First-principles data

## Ba-Tl compound BaTl2 [Imma]
r2SCAN results
remark: without LO-TO splitting
top zone-centre optical mode: 99 cm^-1

## InAs (indium arsenide) [Pa-3]
PBEsol results
remark: without LO-TO splitting
top zone-centre optical mode: 214 cm^-1
measured: InAs (F-43m): highest zone-centre phonon 214.8 cm⁻¹